Calculated properties

orthorhombic K$_2$TeOF$_4$ (space group Cmcm, no. 63) by r²SCAN+rVV10 => ΔH$_f$ -2.48 eV atom⁻¹
rhombohedral uranium monoxide (space group R-3m, no. 166) by r²SCAN+U => ρ 13.55 g/cm3, DOS at E$_F$ 0.34 per eV per atom; vs experimental value: UO (NaCl type, Fm-3m): density 14.1 g/cm³ (X-ray)
hexagonal lanthanum platinum phosphide (LaPtP) (space group P6$_3$/mmc, no. 194), no spin by r2SCAN meta-GGA => K$_0$ 122 GPa
monoclinic LiLaSi$_2$O$_6$ (space group C2/c, no. 15) by r2SCAN meta-GGA => ΔH$_f$ -3.13 eV atom⁻¹
K3W4O12 (space group P4/mmm) by DFT (PBEsol) => theoretical band gap 0.00 eV
monoclinic CuGe$_2$P$_3$(1 0 1) surface (space group Cc, no. 9) by r2SCAN meta-GGA => surface energy 0.89 J m-2
orthorhombic Tm-Au compound TmAu$_3$ (space group Pmmn, no. 59) by DFT (PBE) => ρ 16.06 g/cm3, formation energy ΔE$_{cp}$ relative to the most competing phases -16 meV atom⁻¹, DOS at E$_F$ 0.34 per eV per atom
hexagonal lithium bismuth selenide (Li$_3$BiSe$_3$) (space group P6$_3$, no. 173) by DFT (PBE) => ΔH$_f$ -0.88 eV atom⁻¹
hexagonal calcium copper phosphide (CaCuP) (space group P6$_3$/mmc, no. 194) by DD-r²SCANH with spin-orbit coupling => theoretical band gap 0.53 eV; vs experimental value: CaCuP (hexagonal, planar Cu-P sheets, P63/mmc): band gap 0.9 eV (film, optical transmission and reflection)
cubic Lu-Tl compound LuTl$_3$ (space group Pm-3m, no. 221) by PET-MAD, quasi-harmonic to first order (on a structure that the potential relaxed and DFT didn't) => α$_L$ (directional avg., 300 K, ML potential) 19.9 ×10⁻⁶ K⁻¹, Grüneisen γ (300 K, ML potential) 1.98, axial thermal expansivity along a at T = 300 K using a machine-learned force field 19.9 ×10⁻⁶ K⁻¹, α$_b$ (300 K, MLIP) 19.9 ×10⁻⁶ K⁻¹, linear thermal expansion coefficient α$_c$ at 300 K calculated with a machine learning interatomic potential 19.9 ×10⁻⁶ K⁻¹
Cu2GaAlS4 (space group P-42c) by r2SCAN meta-GGA => total magnetic moment per atom 0.00 Bohr magnetons per atom
monoclinic K$_2$VO$_2$(AsO$_4$) (space group P2$_1$, no. 4) by r2SCAN meta-GGA => K$_0$ 18 GPa
rhombohedral Y-Re compound YRe$_2$ (space group R-3m, no. 166) by r2SCAN meta-GGA => atomic volume 18.6 Å^3/atom
orthorhombic barium platinum boride (BaPt$_2$B$_2$) (space group Fddd, no. 70) by r2SCAN meta-GGA => ΔH$_f$ -0.52 eV atom⁻¹
orthorhombic cesium silver oxide (Cs$_3$Ag$_2$O$_4$) (space group Cmcm, no. 63) by r2SCAN meta-GGA => ΔE for O$_2$ release 1.16 eV per molecule, mass loss as O$_2$ in the first decomposition step 2.4 %
La4Pd5Bi4 (space group P-43m) by r2SCAN meta-GGA => ΔH$_f$ -0.98 eV atom⁻¹
Al4Mn3YO12 (space group Im-3, No. 204) by r2SCAN meta-GGA => ρ 5.00 g/cm3, formation energy ΔE$_{cp}$ relative to the most competing phases 5 meV atom⁻¹, cohesive energy (E$_{coh}$) 6.05 eV atom⁻¹
hexagonal lithium tin selenide (Li$_2$SnSe$_3$) (space group P6$_3$22, no. 182) by r²SCAN+rVV10 => total magnetic moment per atom 0.00 Bohr magnetons per atom
orthorhombic CsTi$_2$ICl$_4$ (space group Cmmm, no. 65) by r²SCAN+U+rVV10 => ρ 3.45 g/cm3
rhombohedral Ti-Ru-Sn compound Ti$_3$Ru$_4$Sn$_4$ (space group R-3m, no. 166) by r2SCAN meta-GGA => total magnetic moment per atom 0.00 Bohr magnetons per atom
Mn3K3RbF11 (space group Amm2, No. 38) by r²SCAN+U => ρ 3.31 g/cm3, formation energy ΔE$_{cp}$ relative to the most competing phases 35 meV atom⁻¹, DOS at E$_F$ 0.09 per eV per atom
monoclinic barium molybdenum fluoride (BaMoF$_5$) (space group C2/c, no. 15) by DFT (PBEsol) => theoretical minimum direct band gap 1.34 eV
tetragonal sodium iron sulfide (Na$_5$FeS$_4$) (space group I-42m, no. 121) by r2SCAN meta-GGA => largest local moment 3.73 Bohr magnetons, saturation magnetization 0.00 T, energy of the lowest non-ferromagnetic order relative to the ferromagnetic state -11 meV per magnetic atom
MnAgF6 (space group P4/m, No. 83) by r²SCAN+U => atomic volume 14.8 Å^3/atom